- NbRb2FrTe4 (I-42m): HSE calculated bandgap energy 1.86 eV
- Co4Fe3Si (Cmmm): r²SCAN net magnetic moment μ 1.94 μB per atom
- HfMoN2 (P-6m2), at 12 GPa: r²SCAN unit-cell parameter a 3.111 Å, unit-cell edge length c 10.14 Å, D_calc 11.82 g/cm^3, ⟨dNN⟩ 2.167 Å, shortest Mo–neighbor distance in the first coordination shell 2.171 Å, maximum first-shell bond length around molybdenum 2.211 Å
- Ta2Se5 (Pmmn): rVV10 mean atomic volume 32.5 A^3/atom
- GaNaCl3Br (Cm): HSE calculated bandgap energy 5.37 eV
- magnesium scandium sulfide (R-3m), +5.4% shear strain between [11-20] and [1-100]: r²SCAN+D3(BJ) ⟨dNN⟩ 2.413 Å, shortest S–neighbor distance in the first coordination shell 2.341 Å, maximum first-shell bond length around sulfur 2.477 Å
- niobium nitride (Fm-3m): r²SCAN Fermi-surface average of vF 8.990 10⁵ m/s, Hill-averaged shear modulus GH 127.6 GPa, aggregate Young's modulus Y (VRH) 338.5 GPa, elastic constant C12 148.4 GPa, elastic constant C44 74.50 GPa, transverse sound velocity vt of the polycrystalline aggregate 3.927 km/s; vs experiment: shear modulus 165 GPa (Voigt average of elastic constants measured by neutron scattering), Young's modulus 360 GPa (cubic, 298 K), C12 134 GPa (295 K, neutron scattering), C44 117 GPa (295 K, neutron scattering); NbN (hexagonal epsilon-NbN, P63/mmc): transverse speed of sound 4.91 km/s (ceramic, 300 K, ultrasonic interferometry)
- TlBi2S4Cl (C2/m), at 1.5 GPa: r²SCAN orientationally averaged effective hole mass (harmonic average) 0.687 m₀
- GaInSSe, free-standing 2D crystal, +0.75% biaxial strain in its plane: GGA-PBEsol EA 3.70 eV
- Ba2TaSnO6 (P4/mmm): SOGGA DOS near EF (about ±0.2 eV) 0.104 states/eV per atom
- NaO4Cl (P42/nmc): PBE0@PBE calculated bandgap energy 7.88 eV
- magnesium tetraboride (Pnma), +2.4% biaxial strain in the (001) plane: GGA-PBEsol mean atomic volume 9.1 A^3/atom; vs experiment: unstrained MgB4 (Pnma): volume 9.04 Å³/atom (diffraction)
- gallium vanadate (Cmcm), +1.5% uniaxial strain along [100]: TASK calculated minimum direct energy gap 3.994 eV
- Nb11Cr (Cmmm): PET-OMat-S (machine-learned potential) (remark: without LO-TO splitting) highest optical phonon frequency at Γ 230 1/cm
- Cu4AuHf (F-43m): DFT-LDA (remark: doubtful: it includes the strain energy of another functional's geometry) enthalpy of formation -0.32 eV/atom
- Hg5PbS4Se2 (P3m1): PET-OMat-S (machine-learned potential) enthalpy of formation -0.17 eV/atom